r²SCAN run on rhombohedral CaMnSe2 (R-3m, rhombohedral) (remark: not the ground state) finished: ΔEf = -1.58 eV/atom
HSE06 run on tetragonal AgAuC2Ir2Lu4 (I4/mmm, tetragonal) (remark: doubtful: it includes the strain energy of another functional's geometry) finished: ΔEf = -0.70 eV/atom
LDA run on tetragonal CoRbSe2 (I-4m2, tetragonal) (remark: doubtful) finished: Fermi-surface average of vF = 3.089 10⁵ m/s
DD-RSH-CAM run on tetragonal I4KLi2Na (I-42m, tetragonal) finished: calculated direct band gap = 6.511 eV
SevenNet-l3i5 (machine-learned potential) run on hexagonal AuCaSb (P6_3mc, hexagonal) (remark: without LO-TO splitting) finished: ω_max(Γ) = 157 cm^-1
HSE06+BSE run on Ta2O5 (Pmmn), +0.8% biaxial strain in the (100) plane (remark: doubtful: the reference from which the result counts may be unsound) finished: Eb^exc of the direct-exciton ground state = 0.776 eV
HSE06 run on MgNaN (Ama2) finished: calculated direct band gap = 0.440 eV
PET-OMat-S (machine-learned potential) run on 4H-silicon carbide finished: volume = 10.5 A^3/atom [lab value: SiC (R3m): volume 10.33 Å³/atom (diffraction)]